Computed values

Compound & Symmetry & System & Functional & Volume [Å³ per atom] & experiment \\
\hline
TaSnO4 & Cmmm, #65 & 3 GPa & PBE & 12.5 & - \\
corundum-type Ti2O3 & R-3c, #167 & uniaxial [0001] strain of +0.5% & PBEsol & 10.2 & unstrained Ti2O3 (R-3c): volume = 10.44 Å³/atom (diffraction) \\